Calculated properties

CdSiO<sub>3</sub> [#14], +2% uniaxial strain along [010], other dimensions held by HSE06 hybrid DFT → calculated smallest direct gap 4.402 eV [experimental value: unstrained CdSiO3 (P21/c): band gap = 5.1 eV (powder, 10 K, synchrotron UV-VUV luminescence excitation edge)]
Pb<sub>5</sub>Mg<sub>2</sub>Se<sub>2</sub>Te<sub>5</sub> [#160], +1% biaxial strain in the (0001) plane by DFT (PBEsol) → calculated smallest direct gap 0.447 eV
BaSrHfS<sub>4</sub> [#65], -0.5% biaxial strain in the (001) plane by M08-HX → calculated smallest direct gap 3.919 eV
Pb2Sn6Se7S [Cm], -1% biaxial strain in the (010) plane by HSE06 hybrid DFT → calculated smallest direct gap 1.048 eV
Mg<sub>2</sub>AsBiO<sub>6</sub> [#146] by HSEsol → calculated smallest direct gap 4.005 eV, hole mass (harmonic mean over directions) 2.073 m_e
BiBr<sub>3</sub> [#14], +1% uniaxial strain along [010] by vdW-DF2 → calculated smallest direct gap 2.413 eV
WSe2 [P-6m2], +3% biaxial strain in the (0001) plane, other dimensions held by TM → calculated smallest direct gap 1.285 eV [experimental value: WSe2 (P63/mmc): smallest direct gap = 1.69 eV (as the energy of the A exciton, extrapolated to 0 K, by reflectance contrast spectroscopy, on a flake 20 nm thick)]
ordered Ba<sub>0.75</sub>Sr<sub>0.25</sub>PdTe [#5], +0.75% biaxial strain in the (010) plane by DFT (PBEsol) → calculated smallest direct gap 0.225 eV
ordered Sn<sub>0.5</sub>Ge<sub>0.5</sub>S<sub>0.5</sub>Se<sub>1.5</sub> [#11], +4.5% biaxial strain in the (100) plane, other dimensions held by HSE06+D3 → calculated smallest direct gap 1.246 eV, energy relative to the unstrained cell 43.18 meV/atom, mean in-plane stress, positive in tension 5.728 GPa
NbF<sub>5</sub> [#85], at 6 GPa by HSE06+D3 → calculated smallest direct gap 7.066 eV
ordered CdS<sub>0.75</sub>Se<sub>0.25</sub> [#156] by WC → calculated smallest direct gap 0.686 eV
Ba<sub>3</sub>Sc<sub>2</sub>Bi<sub>4</sub> [#12], +1.5% biaxial strain in the (100) plane by TASK → calculated smallest direct gap 1.165 eV
K2S3 [Cmc21], +2.4% uniaxial strain along [100], other dimensions held by DFT (PBEsol) → calculated smallest direct gap 1.317 eV
C<sub>15</sub>H<sub>10</sub>O<sub>2</sub> [#2] by DD-r2SCANH → calculated smallest direct gap 3.508 eV
TiGeO<sub>4</sub> [#119] by HSE06 hybrid DFT → calculated smallest direct gap 4.342 eV, shear modulus (Hill average) 78.60 GPa, Young's modulus (Hill average) 209.8 GPa, elastic constant C11 372.4 GPa, elastic constant C12 128.5 GPa, elastic constant C13 158.7 GPa
Li<sub>2</sub>BaSiO<sub>4</sub> [#121], -1% biaxial strain in the (100) plane by evGW@r2SCAN → calculated smallest direct gap 7.968 eV, median energy of the optical transitions 14.36 eV
CaPbZn<sub>2</sub>O<sub>2</sub>S<sub>2</sub> [#156], on the lattice of SrPbZn2O2S2 by HSE06 hybrid DFT → calculated smallest direct gap 3.265 eV
RbPbRhF<sub>6</sub> [#216] by GW (G₀W₀@r2SCAN) → calculated smallest direct gap 4.260 eV
ordered Cd<sub>0.75</sub>Hg<sub>0.25</sub>S [#160], +1% biaxial strain in the (11-20) plane by DFT (PBEsol) → calculated smallest direct gap 0.373 eV
ordered MgS<sub>0.25</sub>Te<sub>0.75</sub> [#160] by HSE06 hybrid DFT → calculated smallest direct gap 2.628 eV, hole mass (harmonic mean over directions) 0.493 m_e
BaAl<sub>2</sub>ZrO<sub>6</sub> [#14], at 2.5 GPa by HSE06 hybrid DFT → calculated smallest direct gap 5.721 eV
ordered Cd<sub>0.8</sub>Zn<sub>0.2</sub>S<sub>0.2</sub>Te<sub>0.2</sub>Se<sub>0.6</sub> [#5], +0.8% uniaxial strain along [010] by r2SCAN meta-GGA → calculated smallest direct gap 1.027 eV
Cs<sub>4</sub>CdSc<sub>2</sub>Cl<sub>12</sub> [#166] by HSE06 hybrid DFT → calculated smallest direct gap 5.026 eV
AsOF [#4], started as P1 by DD-r2SCANH → calculated smallest direct gap 7.200 eV
C7H4Cl2O [P21], +3% biaxial strain in the (001) plane, other dimensions held by HSE06+D3 → calculated smallest direct gap 3.929 eV, energy relative to the unstrained cell 0.712 meV/atom, mean in-plane stress, positive in tension 0.570 GPa
C<sub>2</sub>Cl<sub>6</sub>Zn [#14], at 2 GPa by HSE06+D3 → calculated smallest direct gap 4.832 eV
C<sub>3</sub>H<sub>5</sub>I<sub>5</sub>NNb [#33] by HISS → calculated smallest direct gap 1.917 eV
LiHTe [#26], +2.25% biaxial strain in the (100) plane by HSE06@PBE → calculated smallest direct gap 2.755 eV
Ti<sub>3</sub>PtS<sub>8</sub> [#166], at 3 GPa by HSE06+D3(BJ) → calculated smallest direct gap 0.588 eV
SnO<sub>2</sub> [#227] by HSE12s → calculated smallest direct gap 4.060 eV [experimental value: SnO2 (P42/mnm): band gap = 3.6 eV (n-type)]
AgLaO<sub>2</sub> [#166] by HSE06 hybrid DFT → calculated smallest direct gap 4.307 eV
C<sub>4</sub>H<sub>10</sub>N<sub>2</sub>S<sub>4</sub> [#14] by r2SCAN meta-GGA → calculated smallest direct gap 0.834 eV